Calculated properties

antifluorite rubidium(I) oxide by DFT (PBEsol) => mean atomic volume 25 Å³/atom [expt.: volume = 25.52 Å³/atom (diffraction)]
Sn7C (tin carbide) (No. 8) by HSE06 hybrid DFT => computed electronic band gap 0.0 eV